## orthorhombic LaScO3 [Pnma]
PBEsol results
unit cell dimension a: 5.764 Å
unit-cell edge length b: 8.039 Å
unit-cell edge length c: 5.639 Å
expt.: a = 5.794, b = 8.095, c = 5.678 Å (295 K, on the paper's own axes)

## orthorhombic FeB4 [Pnnm], substitutional cobalt impurity at the iron site, 1 in every 8 substituted
PBE results
density of states within about 0.4 eV of the Fermi energy: 0.360 states/eV per atom

## HfTa2Mo2WC6 [Pm]
PBE results
mean atomic volume: 11.0 Å³ per atom

## rhombohedral ordered ZnSe0.5Te0.5 [R3m], substitutional antimony impurity at the zinc site (next to 1 Se and 3 Te), 1 in every 14 substituted
PBEsol results
substitution energy E_sub: 2.94 eV

## TaGa3 [I4/mmm], (100) surface, 5.8 Å film
PET-MAD-S 1.6 (machine-learned potential) results
γ_surf: 1.71 J/m^2

## trigonal ordered InAs0.5Sb0.5 [P3m1], (11-20) slab, 6.7 Å thick film
PBE+D3(BJ) results
conduction band minimum below the vacuum level: 4.26 eV

## ZrSiC2 [P3m1], (11-20) surface, 8.3 Å film
r2SCAN+SOC results
computed energy gap: 0.00 eV

## cubic Fe [Fm-3m], (111) slab, 3.9 Å thick film
r²SCAN results
remark: doubtful
work function Φ: 5.18 eV
expt.: Fe (Im-3m): work function 4.81 eV ((111) face)